Computed values

crystal & symmetry & method & result & experiment \\
\hline
half-Heusler ScAuSn & F-43m & r²SCAN & volume 22.5 Å³/atom & volume 22.04 Å³/atom (diffraction) \\
ordered Ga$_{0.875}$Al$_{0.125}$As & P$\bar{4}$m2, No. 115 & GGA-PBEsol & formation energy -0.33 eV/atom & - \\